Simulation summary

With DFT-PBEsol, we obtain for ordered Mg₀.₂Zn₀.₈S₀.₂Se₀.₈ (Imm2, orthorhombic) a volume of 22.4 Å³ per atom. Calculations on CrMnO₄ (Cmmm, orthorhombic) with DFT-PBE yield a volume of 9.5 Å³ per atom. In experiments on CrMnO4 (Cmcm), the volume is 12.84 Å³/atom (298 K, diffraction). Calculations on AlFeLa₂O₆ (R3̄, rhombohedral) (ε_biax = +3% in the (0001) plane) with SevenNet-l3i5 (machine-learned potential) yield a volume of 12.3 Å³ per atom. Calculations on zinc-blende GaBi (F-43m) (at 1 GPa) with DFT-PBE yield a volume of 32.7 Å³ per atom. Calculations on V3Co2NiSi3 (P3m1) with PET-OMat-S (machine-learned potential) yield a volume of 13.5 Å³ per atom. With DFT-PBEsol, we obtain for CoNiRu (I4mm, tetragonal) a volume of 11.4 Å³ per atom. With DFT-PBEsol, we obtain for Se₂TaV (R3̄m, rhombohedral) (remark: doubtful) a volume of 16.1 Å³ per atom. With DFT-PBE, we obtain for FeHfSe (F4̄3m, cubic) (ε_[111] = +1.2%, uniaxial) a volume of 16.4 Å³ per atom.